DFT results

DFT-PBEsol gives a two-dimensional crystal of Ge1 P1 (+0.5% equibiaxial in-plane strain) a CBM effective mass of 0.26 m₀.
DFT (r2SCAN) gives a sheet of GeSb2Se2Te2 (remark: doubtful: the k-points may have missed a band edge, or a crossing of bands) a calculated band gap of 0.60 eV.
SCAN gives Ge1 In1 Sb3 Sn1 Te8 [Pm, no. 6] (remark: doubtful: it includes the strain energy of another functional's geometry) a formation energy of -0.04 eV/atom.
PET-OMat-S+D3(BJ) (machine-learned potential) gives ordered Cd₀.₅Zn₀.₅O [P3m1, no. 156] (at a pressure of 20 GPa) an atomic volume of 12.4 Å^3/atom.
PBE+D3 gives a two-dimensional crystal of Br2 Cd1 an in-plane ⟨Y2D⟩ of 27.36 N/m.
GFN1-xTB (tight binding) predicts that C2 N4 Ti3 V3 [C2/m, no. 12] (-1.2% isotropic strain within the (001) plane) has an atomic volume of 8.5 Å^3/atom.
DFT-PBE gives Li1 Na1 Sc2 Te4 [P4/mmm, no. 123] (remark: doubtful) a D(E) averaged from about 0.2 eV below to about 0.2 eV above EF of 0.148 states/eV per atom.
DFT-PBE gives Ta3NbRu4 [I4/mmm] (at 4 GPa) a unit-cell parameter a of 4.311 Å, a unit-cell edge length c of 13.59 Å, a mass density of 13.67 g/cm3, an average nearest-neighbor distance of 2.714 Å, a distance from ruthenium to the closest atom in its first coordination shell of 2.683 Å and a distance from ruthenium to the furthest atom in its first coordination sphere of 3.203 Å.
PET-OMat-S (machine-learned potential) predicts that Nb1 O6 Pb2 Sn1 [P4/mmm, no. 123] (at a pressure of 15 GPa) has an atomic volume of 13.0 Å^3/atom.
revTPSS predicts that As1 Ba2 Cl2 Cs1 [P6̄m2, no. 187] has a CBM effective mass of 0.36 m₀.
rigid-ion Morse (force field) gives Zn2SnGeO6 [R3] a lowest optical-branch frequency at the BZ center (negative for an imaginary mode) of 133.7 cm^-1.
In the lab, HfO2 (P21/c) shows a highest zone-centre phonon of 773 cm⁻¹ (Raman scattering). DFT-PBEsol predicts that t-HfO₂ (remark: without LO-TO splitting) has a maximum zone-center phonon frequency (no LO-TO splitting) of 674 cm^-1.
DFT-PBEsol predicts that Pb2TiReO6 [Fm-3m] (on the lattice of Ca2TiReO6) has an average nearest-neighbor distance of 2.097 Å and an average Pb-site bond length (12 nearest neighbors) of 2.743 Å.
In the lab, ZnSe (P63mc) shows a volume of 22.39 Å³/atom (diffraction). DFT (r2SCAN) gives wurtzite ZnSe [P63mc] an atomic volume of 22.7 Å^3/atom.
DFT-PBEsol gives Ag1 Cu1 I3 K1 [Pmm2, no. 25] a CBM effective mass of 0.20 m₀.
DFT-PBE predicts that LiMnS2 [R-3m] (-2.25% biaxial strain in the (10-10) plane, other dimensions held) (remark: not the ground state) has an average nearest-neighbor distance of 2.455 Å, a distance from manganese to the closest atom in its first coordination shell of 2.422 Å and a distance from manganese to the furthest atom in its first coordination sphere of 2.461 Å.
Experimentally, Al2 Ga1 N3 (alloy, P63mc) has a refractive index of 2.211 (film, along c, prism coupling at 632.8 nm). DFT-PBEsol gives Al2 Ga1 N3 [P3m1, no. 156] (applied [112̄0]–[11̄00] shear of +3%) a lowest optical-branch frequency at the BZ center (negative for an imaginary mode) of 143.5 cm^-1, a mean clamped-ion dielectric constant of 4.992 and a directionally averaged long-wavelength refractive index of 2.234.
PBE0 gives YSc2GaN4 [I4/mmm] a calculated direct gap Eg,dir of 2.232 eV.
DFT-PBEsol gives B2 C1 S1 [R3m, no. 160] a static relative permittivity of 10.3.
DFT-PBEsol predicts that Cs1 F6 K1 Pt1 [F4̄3m, no. 216] has a lowest optical-branch frequency at the BZ center (negative for an imaginary mode) of 31.79 cm^-1.
DFT-PBE gives PdNi3GeSi3 [Pm] a unit-cell parameter a of 5.367 Å, a b lattice parameter of 3.394 Å, a unit-cell edge length c of 5.861 Å, a mass density of 6.834 g/cm3, an average nearest-neighbor distance of 2.344 Å and a conventional unit-cell parameter β of 90.34 °.
SevenNet-l3i5 (machine-learned potential) predicts that Cl3 Cs1 I1 Rb3 [Pm3̄m, no. 221] (+2% strain along the [110] axis, no transverse cell relaxation) has a total energy per atom referenced to zero strain of 0.829 meV/atom and a uniaxial normal stress (compression negative) of 0.305 GPa.
PET-MAD-S 1.6 (machine-learned potential) gives D0a NbNi₃ (-3% biaxial strain in (001), no Poisson relaxation) a total energy per atom referenced to zero strain of 34.97 meV/atom and a mean in-plane stress σ∥ (positive = tensile) of -16.61 GPa.
DFT-PBEsol predicts that Nb1 O6 Sr2 Ti1 [P4/mmm, no. 123] (-0.5% isotropic strain within the (001) plane) has a D(E) averaged from about 0.2 eV below to about 0.2 eV above EF of 0.206 states/eV per atom, a total energy per atom referenced to zero strain of 0.806 meV/atom and a mean in-plane stress σ∥ (positive = tensile) of -2.078 GPa.